Calculated properties

purple plague (AuAl2) in Fm-3m by PW91+SOC → density of states N(E) averaged over approximately EF ± 0.2 eV 0.299 states/eV per atom, average Fermi velocity 10.19 10⁵ m/s
ordered CdSe0.5Te0.5 in P3m1 by DFT-PBE → V/N 33.0 A^3/atom
ordered MnP0.5As0.5 in Pmn21 by MACE-MPA-0 (machine-learned potential) → ΔEf -0.48 eV per atom
NbMoN2 in P-6m2 by PET-OMAD-S (machine-learned potential) → lowest zone-center optical phonon frequency (negative if imaginary) 178.8 cm⁻¹
orthorhombic MgGeN2 in Pna21, +2% biaxial strain in the (100) plane by DFT (LDA) → maximum distance from N to its first-shell neighbors 2.116 angstrom, (100) out-of-plane strain -1.461 %
AlCu in P4/nmm by optB88-vdW → density of states N(E) averaged over approximately EF ± 0.2 eV 0.362 states/eV per atom, average Fermi velocity 9.331 10⁵ m/s
Ga3As2Sb in I-4m2 by DFT (LDA) → V/N 24.0 A^3/atom
ordered Ge0.5Si2.5N4 in Pm by PET-MAD-S 1.6 (machine-learned potential) (remark: without LO-TO splitting) → top zone-centre optical mode 1038 cm⁻¹
CuAl3 in P4/mmm by r²SCAN+D4 → ΔEf -0.09 eV per atom
Bi2Te2S in R-3m, +3.6% biaxial strain parallel to (0001), zero out-of-plane strain by hybrid DFT (HSE06) → calculated lowest direct band-gap energy E_dir 0.347 eV [experiment: unstrained Bi2Te2S (R-3m): band gap = 0.22 eV (polycrystal, from the Seebeck coefficient against temperature)]
NbSSe in P-6m2, +3% [0001] uniaxial strain by DFT (r2SCAN) (remark: doubtful) → density of states N(E) averaged over approximately EF ± 0.4 eV 0.672 states/eV per atom
AgCrSe2 in R3m, +1% biaxial strain in the (0001) plane by CHGNet 0.3.0 (machine-learned potential) (remark: without LO-TO splitting) → top zone-centre optical mode 210 cm⁻¹ [experiment: unstrained AgCrSe2 (R3m): highest zone-centre phonon = 263.7 cm⁻¹ (single crystal, in the basal plane, 14 K, infrared reflectivity)]
Sc2YN3 in Immm by SevenNet-0 (machine-learned potential) → V/N 12.6 A^3/atom
InOBr in Pmmn by PBE+D2 → V/N 21.3 A^3/atom
NbWS2Se2 in P-6m2 by rev-vdW-DF2 → density of states N(E) averaged over approximately EF ± 0.2 eV 0.483 states/eV per atom
InGa3Al2As6 in P3m1 by TPSS → hole conductivity effective mass (directional harmonic mean) 0.149 m0
MnFeAuAl in F-43m by hybrid DFT (HSE06) → magnetic moment per atom 1.37 Bohr magnetons per atom
W2SiC in P4/mmm by DFT-PBE → bulk modulus K 244 GPa
SnBi2Se4 in F222 by DFT-PBEsol → lattice parameter a 8.284 angstrom, unit-cell edge length b 8.290 angstrom, c-axis length 11.61 angstrom, crystallographic density Dx 7.106 g/cm^3, average nearest-neighbor distance ⟨dNN⟩ 2.913 angstrom
Mg2CdZnO4 in P3m1, +1.2% equibiaxial strain in (11-20) by DFT-PBEsol → calculated electronic band gap 0.68 eV
TiMoSe4 in Imma by DFT (r2SCAN) → crystallographic density Dx 5.937 g/cm^3, average nearest-neighbor distance ⟨dNN⟩ 2.553 angstrom, lattice parameter a 6.947 angstrom, unit-cell edge length b 7.338 angstrom, c-axis length 10.09 angstrom, average distance from the Mo site to its 6 nearest neighbors 2.554 angstrom
CaS in Fm-3m, on the lattice of CaSe by DFT (r2SCAN) → hole conductivity effective mass (directional harmonic mean) 0.573 m0
ordered Ge0.5Si0.5O2 in Cmmm, +2% biaxial strain parallel to (100), zero out-of-plane strain by HSE06@PBE → calculated electronic band gap 4.37 eV
spinel CuRh2Se4, +1.6% equibiaxial strain in (001) by DFT-PBEsol → density of states N(E) averaged over approximately EF ± 0.4 eV 0.450 states/eV per atom, E_strain 4.083 meV/atom, average in-plane stress (tensile positive) 2.136 GPa
ordered Hf0.5Ti0.5N in P4/mmm, +2% biaxial strain parallel to (001), zero out-of-plane strain by PET-OMAD-S (machine-learned potential) (remark: without LO-TO splitting) → top zone-centre optical mode 563 cm⁻¹
Ge3Si5C4 in P3m1, at 1.5 GPa by GFN1-xTB (tight binding) → V/N 15.5 A^3/atom
monoclinic Nb6C5 by AM05 → density of states N(E) averaged over approximately EF ± 0.4 eV 0.340 states/eV per atom
Ba2SrTi3O9 in Amm2 by DFT-PBE → electron band mass 0.79 m0
fcc Ir in Fm-3m by DFT-PBEsol → density of states N(E) averaged over approximately EF ± 0.2 eV 0.897 states/eV per atom, average Fermi velocity 8.003 10⁵ m/s
BaSrHfSnO6 in Pmmm, -0.8% [010] uniaxial strain by DFT (r2SCAN) → E_strain 0.709 meV/atom, uniaxial stress (tension positive) -2.047 GPa
YZnNi4 in Cmmm by MACE-MPA-0 (machine-learned potential) → arithmetic mean of the Voigt and Reuss shear moduli 62.29 GPa, E_VRH 161.1 GPa, polycrystalline Poisson's ratio ν (Hill average) 0.293, polycrystalline longitudinal sound velocity 5.284 km/s, polycrystalline transverse sound velocity 2.860 km/s, Debye characteristic temperature from elastic data 393.0 K
wurtzite AlSb, +0.5% equibiaxial strain in (11-20) by DFT-PBEsol (remark: doubtful) → static dielectric constant 13.1 [experiment: unstrained AlSb (zincblende, F-43m): static permittivity = 11]